Simulation summary

Cs₄SeS₄ [P-43m, cubic], (111) in-plane biaxial strain of +1.5%
functional: PBEsol
E(ε) − E(0): 0.963 meV atom⁻¹
half-trace of the in-plane stress tensor (compression negative): 0.295 GPa

WGeSiO₆ [P2, monoclinic], +1.5% axial strain in the [001] direction
functional: MACE-MPA-0 (machine-learned potential)
E(ε) − E(0): 0.393 meV atom⁻¹
uniaxial stress (tension positive): 0.514 GPa

ZnHg3Te4 [Cm]
functional: Stillinger-Weber (force field)
softest optical mode frequency at q = 0 (negative if unstable): 40.10 cm⁻¹

GeScInS₄ [R3m, rhombohedral]
functional: r2SCAN
electron effective mass: 4.64 m0

SnReS₃Se [P3m1, trigonal], (0001) in-plane biaxial strain of +0.75%
functional: PBE+D3(BJ)
average volume per atom: 20.5 Å3/atom

GaAlO₃ [R-3c, rhombohedral]
functional: r2SCAN+rVV10
average volume per atom: 9.1 Å3/atom

SrIr₂ [Fd-3m, cubic], uniaxially strained by -3.6% along [111], zero transverse strain
functional: optB88-vdW
electronic DOS in a window of about ±0.2 eV centered on the Fermi energy: 0.987 states/eV per atom

ordered Cd₀.₂₅Zn₀.₇₅S [P3m1, trigonal], (0001) in-plane biaxial strain of +2%
functional: PW91
theoretical bandgap energy: 1.62 eV
experimental value: Cd0.25Zn0.75S (alloy, P63mc): band gap 3.2 eV (film, optical absorption)

MnSnO₃ (manganese metastannate) [R3c, rhombohedral]
functional: PET-OMat-S (machine-learned potential)
bulk elastic modulus: 152 GPa
experimental value: MnSnO3 (perovskite structure, Pnma): bulk modulus 196 GPa (powder, isothermal, zero-pressure value from 7-20 GPa data, derivative assumed 4, static compression)

PbMg₂I₆ [R3m, rhombohedral]
functional: LDA
electron effective mass: 0.49 m0

ordered Ga₀.₅Al₀.₅N [Pmc2₁, orthorhombic]
functional: HSE06@PBE
theoretical bandgap energy: 4.36 eV

B₆N₅P [Cm, monoclinic], (010) in-plane biaxial strain of -2%
functional: r2SCAN
average volume per atom: 6.6 Å3/atom

PbO, sheet, +0.75% biaxial strain in its plane
functional: PBE0
theoretical minimum direct energy gap: 4.043 eV

InGaAl₂S₆ [Pm, monoclinic]
functional: MACE-MPA-0 (machine-learned potential)
average volume per atom: 24.4 Å3/atom

W₂MoN₃ [R32, rhombohedral], R32 atomic arrangement with 67% mixed pairs
functional: PBEsol
theoretical bandgap energy: 0.00 eV

ordered In₀.₇₅Ga₀.₂₅Se [P3m1, trigonal], uniaxially strained by +1% along [0001], zero transverse strain
functional: LDA
electron effective mass: 0.07 m0